When orthorhombic Mn2Fe3 intermetallic in Fmmm, no. 69 (at 12 GPa) is calculated with HSE12s (remark: doubtful: it relaxed to a cell whose proportions differ from the given one's by over 8%), the net spin moment is 3.56 μ_B/atom.

We ran HSE06+BSE on tetragonal InPS4 in I-4, no. 82 and found that its E_B of the lowest-lying direct exciton is 0.383 eV and its n(589 nm) with excitonic effects is 2.578. As measured, it has a refractive index of 2.3963 (at 546 nm, in the basal plane).

We ran PBEsol on PbO2 in I41/amd (-3% biaxial strain in the (100) plane) and found that its average volume per atom is 15.5 Å³ per atom. Experimentally, unstrained PbO2 (P42/mnm) has a volume of 13.87 Å³/atom (diffraction).

When orthorhombic scandium hafnium nitride Sc2HfN3 in Immm, no. 71 is calculated with PET-OMAD-S (machine-learned potential), the ΔH_f is -2.13 eV per atom.